| Crystal | Space group | Theory | Remark | Result | measured |
|---|---|---|---|---|---|
| Fr₃CuAg₂Sb₂ | C2/m, No. 12 | PBEsol | doubtful | mean electronic relative permittivity 8.117; long-wavelength refractive index (mean over directions) 2.849 | - |
| KO₃I | P2₁/m, No. 11 | PBEsol | - | mean electronic relative permittivity 3.277; long-wavelength refractive index (mean over directions) 1.810 | KO3I (P1): refractive index 1.6959 (at 589 nm, least principal value) |
| Zn₃SiGe₂C₃S₃ | P31m, No. 157 | PBEsol | - | mean electronic relative permittivity 8.175; long-wavelength refractive index (mean over directions) 2.859 | - |
| B₄Te₃SeS₄ | P1, No. 1 | r2SCAN | - | mean electronic relative permittivity 5.201; long-wavelength refractive index (mean over directions) 2.281 | - |
| KAg₃ZrS₄ | P-43m, No. 215 | PBEsol | - | mean electronic relative permittivity 5.060; long-wavelength refractive index (mean over directions) 2.249; birefringence (extraordinary less ordinary index) 0.000 | - |
| Al₂SiO₅ | Cmcm, No. 63 | r2SCAN+D4 | - | mean electronic relative permittivity 2.947; long-wavelength refractive index (mean over directions) 1.717 | Al2SiO5 (sillimanite, Pnma): refractive index 1.66 (at 589 nm, single average value) |
| Zr₂GeSiO₈ | P2/m, No. 10 | r2SCAN | - | mean electronic relative permittivity 4.336; long-wavelength refractive index (mean over directions) 2.082 | - |
| potassium tetrabromoplatinate(II) | P4/mmm, No. 123 | PBEsol | - | mean electronic relative permittivity 3.148; long-wavelength refractive index (mean over directions) 1.774 | - |
| RbZnP | P-6m2, No. 187 | SG4 | doubtful | mean electronic relative permittivity 8.545; long-wavelength refractive index (mean over directions) 2.923 | - |
| rock-salt CsF | Fm-3m | LDA | - | mean electronic relative permittivity 2.529; long-wavelength refractive index (mean over directions) 1.590; birefringence (extraordinary less ordinary index) 0.000 | electronic permittivity 2.2, refractive index 1.478 (291 K) |
| Li₄Mg₄BiAs₃ | P-43m, No. 215 | PBEsol | doubtful | mean electronic relative permittivity 9.040; long-wavelength refractive index (mean over directions) 3.007 | - |
| sodium tungstate | R-3, No. 148 | r2SCAN | - | mean electronic relative permittivity 2.260; long-wavelength refractive index (mean over directions) 1.503; birefringence (extraordinary less ordinary index) 0.003 | Na2WO4 (Fd-3m): refractive index 1.679 (powder, at 589 nm, grain immersion) |